Computed values

Q: What does r²SCAN give for CsZnSb in F-43m?
A: The average volume per atom is 35.3 Å³/atom.

Task: estimate the OFR2 result for Ta3WCo2 in Fmm2 (+1.5% isotropic strain within the (001) plane).
Answer: average volume per atom 15.0 Å³/atom

Task: estimate the GGA-PBEsol result for Mg3CdTe4 in P-43m (-1% uniaxial strain along [111]).
Answer: average volume per atom 33.5 Å³/atom

Task: estimate the OFR2 result for Ga2AlSb3 in I-4m2 (uniaxial [100] strain of +3.6%).
Answer: average volume per atom 29.0 Å³/atom

Task: estimate the MS1 result for CsLaTl2I6 in R3.
Answer: average volume per atom 53.9 Å³/atom

Task: estimate the GGA-PBEsol result for tellurium in R-3 (external pressure of 1 GPa).
Answer: average volume per atom 31.6 Å³/atom
As measured, Te (P3121) at ambient pressure has a volume of 33.94 Å³/atom (diffraction).

Task: estimate the r²SCAN result for rhombohedral perovskite praseodymium aluminate.
Answer: average volume per atom 10.6 Å³/atom
Experimentally, it has a volume of 10.78 Å³/atom (diffraction).

Task: estimate the rMS-RPBEl result for Ca2IrInN in P4/mmm.
Answer: average volume per atom 20.7 Å³/atom

Task: estimate the GGA-PBEsol result for LiAgGa2Se4 in I-4.
Answer: average volume per atom 23.6 Å³/atom

Task: estimate the GGA-PBEsol result for YZnSi in I41md.
Answer: average volume per atom 19.1 Å³/atom

Task: estimate the vdW-DF2 result for BaS2 in I4/mcm (+1% biaxial strain in the (001) plane).
Answer: average volume per atom 30.0 Å³/atom
Experimentally, unstrained BaS2 (C2/c) has a volume of 29.04 Å³/atom (diffraction).

Q: What does LDA give for ordered Ga0.25Al0.75P0.75As0.25 in Pm?
A: The average volume per atom is 20.5 Å³/atom.

Q: What does r²SCAN give for ordered CdS0.4Se0.4Te0.2 in I-4m2?
A: The average volume per atom is 28.6 Å³/atom.

Q: What does HSE12s give for MnFeGa in I4mm (remark: doubtful)?
A: The average volume per atom is 15.3 Å³/atom.

Q: What does GGA-PBEsol give for PtPd in P-6m2?
A: The average volume per atom is 14.8 Å³/atom.

Task: estimate the mBEEF result for cadmium tin arsenide in P-4m2 (-1.2% isotropic strain within the (001) plane).
Answer: average volume per atom 28.2 Å³/atom

Q: What does WC give for ordered Ga0.4Al0.6N in I4/mmm (external pressure of 8 GPa)?
A: The average volume per atom is 8.6 Å³/atom.

Q: What does r2SCAN+SOC give for Ga3P2Sb in P-4m2?
A: The average volume per atom is 22.9 Å³/atom.

Q: What does HSE06 give for beta-cristobalite-type germanium dioxide in I-42d?
A: The average volume per atom is 16.6 Å³/atom.
In experiments on GeO2 (P42/mnm), the volume is 9.26 Å³/atom (diffraction).

Q: What does r2SCAN+D3(BJ) give for Hf2N2O in C2/m?
A: The average volume per atom is 13.4 Å³/atom.

Q: What does r²SCAN give for Ir3SnPb2 in R32?
A: The average volume per atom is 20.5 Å³/atom.

Q: What does mBEEF give for W2AgRh in Pmm2?
A: The average volume per atom is 14.9 Å³/atom.

Q: What does SevenNet-l3i5 (machine-learned potential) give for In2AlNAs2 in P3m1?
A: The average volume per atom is 22.8 Å³/atom.

Task: estimate the r2SCAN+rVV10 result for ordered BeTe0.25S0.75 in Pm.
Answer: average volume per atom 18.0 Å³/atom